{"formula": "orthorhombic LiOsIr2", "sg": "Imm2", "xc": "r²SCAN", "G [GPa]": 97.2, "Young's modulus (Y) [GPa]": 260}
{"formula": "monoclinic PbPr2Si2Se8", "sg": "Cc", "xc": "r²SCAN", "remark": "4f moments left out", "net magnetic moment μ [Bohr magnetons per atom]": 0.00}
{"formula": "K2SrCd2O4", "sg": "C2/m", "xc": "r²SCAN", "B0 [GPa]": 50}
{"formula": "Ti4MoCo", "sg": "P-3m1", "xc": "r²SCAN", "cell volume per atom [A^3/atom]": 15.3}
{"formula": "tetragonal TaRu5Si4", "sg": "P4/mmm", "xc": "r²SCAN", "cell volume per atom [A^3/atom]": 13.0}
{"formula": "Al2TeS2", "sg": "I41md", "xc": "the RPA on the bulk modulus (on r2SCAN's orbitals)", "RPA bulk modulus [GPa]": 31.5}
{"formula": "boron subarsenide (B6As)", "xc": "the RPA on the bulk modulus (on r2SCAN's orbitals)", "RPA bulk modulus [GPa]": 191, "experimental value": "bulk modulus = 150 GPa (powder, 300 K, synchrotron X-ray diffraction in a diamond anvil cell)"}
{"formula": "NaCrF4", "sg": "P21/c", "xc": "r2SCAN+U", "B0 [GPa]": 50}
{"formula": "Sr-åkermanite (Sr2MgSi2O7)", "case": "(101) facet", "xc": "r²SCAN", "IP [eV]": 5.44}
{"formula": "anti-K2NiF4-type Ca4P2O", "xc": "the RPA on formation and cohesion (on r2SCAN's orbitals)", "atomisation energy per atom within the random phase approximation (RPA) [eV atom⁻¹]": 4.05, "formation energy from exact exchange plus RPA correlation (EXX+RPA) [eV atom⁻¹]": -1.85}
{"formula": "cubic Sr3Ni4In4", "sg": "I-43m", "xc": "r²SCAN", "cell volume per atom [A^3/atom]": 22.5}
{"formula": "trigonal CsSc(SeO4)2", "sg": "P-3", "xc": "r2SCAN+rVV10", "net magnetic moment μ [Bohr magnetons per atom]": 0.00}
{"formula": "orthorhombic Cs2LiVO4", "sg": "Cmc2_1", "xc": "HSE06", "K_HSE06 [GPa]": 27, "shear modulus calculated with the HSE06 hybrid functional [GPa]": 11, "elastic modulus E at the HSE06 level [GPa]": 29}
{"formula": "orthorhombic Sc4CoGe8", "sg": "Pmm2", "xc": "r²SCAN", "density ρ [g/cm^3]": 5.90, "formation energy with respect to competing phases [meV atom⁻¹]": 39, "cohesive energy per atom [eV atom⁻¹]": 4.53, "DOS at EF [per eV per atom]": 0.41}
{"formula": "monoclinic SiTeS", "sg": "P2_1/c", "case": "(100) facet", "xc": "r²SCAN", "IP [eV]": 5.88}
{"formula": "cubic MgCuP", "sg": "F-43m", "xc": "the relaxation of a second structure type (r2SCAN)", "DFT band gap in the ZrBeSi-type structure [eV]": 0.00}
{"formula": "o-LuMnO3", "xc": "r2SCAN+U", "spin-spiral stabilization energy relative to the most stable collinear configuration [meV per magnetic atom]": 0.0, "share of the cost of twisting the spins removed by exchange frustration [%]": 40, "departure from collinearity between the closest mutually rotated neighbouring moments in the spiral [degrees]": 0.00, "magnitude of the spin-spiral wave vector q [° per nm]": 0}
{"formula": "Ti3V2Mn3", "sg": "R3m", "xc": "r²SCAN", "enthalpy of formation [eV atom⁻¹]": -0.10}
{"formula": "monoclinic FeCoSi2", "sg": "P2_1", "xc": "r²SCAN", "enthalpy of formation [eV atom⁻¹]": -0.40}
{"formula": "CaPt2B", "sg": "P6222", "case": "(10-11) surface", "xc": "r²SCAN", "surface energy per unit area [J/m2]": 1.38}
{"formula": "monoclinic AgGa2Te3I", "sg": "Cm", "xc": "r²SCAN", "calculated bandgap [eV]": 0.86}
{"formula": "LiAgO", "sg": "I4/mmm", "xc": "r²SCAN", "G [GPa]": 25, "Young's modulus (Y) [GPa]": 69}
{"formula": "rhombohedral PaUC2", "sg": "R-3m", "xc": "r²SCAN", "net magnetic moment μ [Bohr magnetons per atom]": 0.00}
{"formula": "BaAs2P", "sg": "C2/m", "case": "(100) surface", "xc": "r2SCAN+rVV10", "surface energy per unit area [J/m2]": 0.64}
{"formula": "orthorhombic CuNi3O4", "sg": "Cmmm", "case": "(201) facet", "xc": "r2SCAN+U", "surface energy per unit area [J/m2]": 1.13}
{"formula": "tetragonal Heusler Rh2FeSn", "xc": "r²SCAN", "G [GPa]": 84, "Young's modulus (Y) [GPa]": 222}
{"formula": "rhombohedral La2O3", "sg": "R-3", "xc": "r²SCAN", "net magnetic moment μ [Bohr magnetons per atom]": 0.00}
{"formula": "tetragonal CuMnGaSe3", "sg": "I-42d", "case": "double counting: following, bands: r2scan, kelvin: 600", "xc": "r2SCAN+DMFT at 600 K, paramagnetic", "largest long-lived local moment along one axis in paramagnetic DMFT [μ_B]": 4.78, "highest DMFT-calculated instantaneous local moment along the quantization axis [μ_B]": 4.80}
{"formula": "hexagonal Ti2InC", "sg": "P6_3/mmc", "xc": "r2SCAN+DMFT at 600 K with a fixed double counting", "smaller of the magnetic-ion shares of the valence and conduction band edge states in DMFT, taken as 0 when no gap exists or a wide band sets it [%]": 0.00}
{"formula": "CoCrO4", "sg": "Cmcm", "xc": "the RPA on the spins' coupling (on r2SCAN+U's orbitals)", "RPA ferromagnetic stabilization energy [meV per magnetic atom]": -5}
{"formula": "monoclinic Sr2BiRuO6", "sg": "C2/m", "xc": "r²SCAN", "calculated Eg^dir [eV]": 0.75, "calculated band gap with SOC [eV]": 0.57}
{"formula": "rhombohedral MgMnTi2O6", "sg": "R3", "xc": "HSE06", "calculated Eg^dir [eV]": 3.67, "density ρ [g/cm^3]": 4.29, "formation energy with respect to competing phases [meV atom⁻¹]": 4}